tetragonal Sc₄Hf₂TlIn (space group P4/mmm), 3 + 3 superlattice; HSE06; volume per atom: 23.1 Å^3/atom
FeRuPt (space group I4mm); r²SCAN (remark: not the ground state; doubtful); volume per atom: 13.7 Å^3/atom
trigonal Cs₃Rb₃TeSe₅ (space group P31m), 2 + 2 superlattice; PET-OMat-S+D3(BJ) (machine-learned potential); volume per atom: 42.6 Å^3/atom
orthorhombic SrRhNiBiSb (space group Pma2), 2 + 2 superlattice; SevenNet-l3i5 (machine-learned potential); volume per atom: 22.9 Å^3/atom
hexagonal KScO₂ (space group P6₃/mmc); SevenNet-0 (machine-learned potential); volume per atom: 14.1 Å^3/atom
MgO (space group Fm-3m); PBEsol+D3(BJ); volume per atom: 9.1 Å^3/atom [expt.: volume 9.34 Å³/atom (diffraction)]
hexagonal CoPd₃ (space group P6₃/mmc); PBEsol; volume per atom: 13.8 Å^3/atom
trigonal Hf₂Zr₂C₂SeS (space group P3m1), 2 + 2 superlattice; N12; volume per atom: 14.9 Å^3/atom
orthorhombic lanthanum tantalate; HSE06; volume per atom: 13.7 Å^3/atom [expt.: volume 13.70 Å³/atom (diffraction)]
tetragonal RbCuC₂ (space group P4/mmm); AM05; volume per atom: 25.1 Å^3/atom [expt.: volume 24.47 Å³/atom (diffraction)]
Ti2CrWMn2 (space group P4mm), 1 + 1 superlattice; SCAN; volume per atom: 13.2 Å^3/atom
rhombohedral MoTe₂F (space group R3̄m); r²SCAN; volume per atom: 23.2 Å^3/atom